With r2SCAN, we obtain for nickel ruthenium silicide (Ni3RuSi2) (Pmc2_1) a formation energy of -0.54 eV/atom.
With r2SCAN, we obtain for zinc beryllium selenide (ZnBe2Se3) (Cc) a formation energy of -0.90 eV/atom.
With r2SCAN, we obtain for intermetallic Fe3Al (Fm-3m) a formation energy of -0.14 eV/atom. In the lab, it shows a formation enthalpy of -78 kJ/mol (assessed experimental data).
With r2SCAN, we obtain for intermetallic TiMoAl6 (P4/mmm) a formation energy of -0.40 eV/atom.